DFT results

Compound & Symmetry & Case & Method & Remark & Result & experimental value \\
\hline
RuAg2 & Fm-3m & (111) surface, 10.8 Å film & DFT-LDA & doubtful: it includes the strain energy of another functional's geometry & surface formation energy 1.10 J m-2 & - \\
rhombohedral YAlO$_{3}$ & R$\bar{3}$c & (11$\bar{2}$0) face, 5.3 Å film & CHGNet 0.3.0 (machine-learned potential) & - & surface formation energy 0.89 J m-2 & - \\
HfNb2Zr2N5 & Cm & - & DFT (PBE) & - & mean atomic volume 11.5 Å^3/atom & - \\
zinc-blende SiGe & - & (1 1 0) face, 5.9 Å film, hydrogen-capped & DFT (PBEsol) & - & ionisation energy 4.69 eV & - \\
trigonal InAlPAs & P3m1 & - & r2SCAN meta-GGA & - & bulk modulus 71 GPa & - \\
Ti3O & P-31c & F substituting for O (site 1 of 2), 1 in 12 & r2SCAN meta-GGA & - & substitutional energy 2.06 eV & - \\
Pb$_{3}$SiC$_{2}$ & - & neutral antisite Pb on the Si sublattice in a sheet, 24-atom cell & DFT (PBEsol) & - & geometric thickness (center to center of the outermost atoms) 9.665 Å; average outward displacement of the defect's nearest neighbors 0.167 Å; displacement d$_{max}$ of the most displaced host atom 0.714 Å & - \\
HfZrSi2 & Pmc21 & (010) surface, 10.5 Å film & r2SCAN meta-GGA & doubtful: it includes the strain energy of another functional's geometry & surface formation energy 2.39 J m-2 & - \\
rock-salt SnSe & Fm-3m & - & r2SCAN meta-GGA & - & mean atomic volume 27.1 Å^3/atom & volume = 27.27 Å³/atom (diffraction) \\
WZ AlAs & - & (11$\bar{2}$0) face, 8.1 Å film & DFT (PBE) & - & mean NN distance 2.445 Å; separation of the film's two opposite outermost atomic planes 6.500 Å; separation of the closest pair of atoms 2.424 Å & - \\
hexagonal Mn$_{6}$SnBi & P$\bar{6}$m2 & - & DFT (PBE) & - & electronic DOS in a window of about ±0.4 eV centered on the Fermi energy 0.944 states/eV per atom; spin polarisation in the vicinity of the Fermi level 17.87 %; largest local spin magnetic moment μ$_{spin}$ 1.772 Bohr magnetons & - \\
In2AlNP2 & P3m1 & - & PBEsol+D3(BJ) & doubtful: it includes the strain energy of another functional's geometry & formation enthalpy -0.16 eV/atom & - \\
face-centered cubic Au & - & (0 0 1) face, 6.2 Å film & DFT (PBE) & - & electronic DOS in a window of about ±0.2 eV centered on the Fermi energy 0.364 states/eV per atom & - \\
trigonal Mg$_{2}$AsI & P3m1 & under -0.75% of biaxial strain in the (0001) plane (on the ordered crystal's own axes) & HSE03 & - & calculated max. energy gap near E$_{F}$ 1.393 eV; calculated ε(lowest unoccupied) − ε(highest occupied) 1.393 eV & - \\
fluorite-type CoSi$_{2}$ & - & (1 1 1) face, 15.3 Å film & DFT (PBE) & doubtful: it includes the strain energy of another functional's geometry & surface formation energy 1.47 J m-2 & - \\
4H-Ag & - & (0001) face, 7.3 Å film & SCC-DFTB (tight binding) & - & surface formation energy 1.08 J m-2 & Ag (Fm-3m): mean surface energy = 1.13 J/m² \\